Calculated properties

## Li2GeWO6 (R-3), +2.4% biaxial strain in the (10-10) plane
PET-OMat-S (machine-learned potential) results
volume: 10.2 Å³ per atom

## wurtzite cadmium(II) selenide (P63mc, no. 186), applied [11-20]–[1-100] shear of +2.25%
GGA-PBEsol results
lowest optical phonon at the zone centre (negative if imaginary): 30.30 cm⁻¹

## MgZn5O6 (Cm, no. 8), +1.6% (001) biaxial strain
vdW-DF-cx results
hole mass (harmonic mean over directions): 0.615 m_e
energy relative to the unstrained cell: 3.236 meV/atom
mean in-plane stress, positive in tension: 2.844 GPa

## BaPbZr2O6 (P4/mmm, no. 123), at 9 GPa
GGA-PBEsol results
change in volume: -4.748 %

## HfZrTi2N4 (Pmm2, no. 25)
MACE-MPA-0 (machine-learned potential) results
volume: 10.7 Å³ per atom

## Si7C (Amm2)
r2SCAN meta-GGA results
longest distance from Si to its first shell of neighbours: 2.388 Å

## antifluorite dilithium telluride, at 0.5 GPa
r²SCAN+D3(BJ) results
hole mass (harmonic mean over directions): 0.483 m_e

## MgBi2O5 (Cmcm, no. 63)
MACE-MPA-0 (machine-learned potential) results
energy of formation: -1.53 eV per atom

## Zn6SeS2Te3 (P31m), -0.8% biaxial strain in the (0001) plane
Stillinger-Weber (force field) results
energy relative to the unstrained cell: 2.050 meV/atom
mean in-plane stress, positive in tension: -1.655 GPa

## Hf6ZrN7 (C2/m), +1.6% biaxial strain in the (001) plane
GGA-PBE results
density of states within about 0.4 eV of the Fermi level: 0.329 states/eV per atom
energy relative to the unstrained cell: 9.199 meV/atom
mean in-plane stress, positive in tension: 7.816 GPa

## PbFCl-type BaFI, -0.75% [110] uniaxial strain
PBE+D3(BJ) results
energy relative to the unstrained cell: 0.258 meV/atom
uniaxial stress, positive in tension: -0.374 GPa

## Zr4Se3Te5 (Pm, no. 6)
rev-vdW-DF2 results
volume: 28.6 Å³ per atom

## Co4AlGe (P-6m2, no. 187)
SevenNet-l3i5 (machine-learned potential) results
bulk modulus: 195 GPa

## BaSrGa2As2 (Pm)
MACE-MPA-0 (machine-learned potential) results
lowest optical phonon at the zone centre (negative if imaginary): 59.08 cm⁻¹

## GeSi3C3Sn (C2, no. 5)
optB88-vdW results
calculated smallest direct gap: 0.675 eV

## 39R-SiC (R3m)
Tersoff (force field) results
volume: 10.1 Å³ per atom
experimental value: SiC (P3m1): volume = 10.33 Å³/atom (diffraction)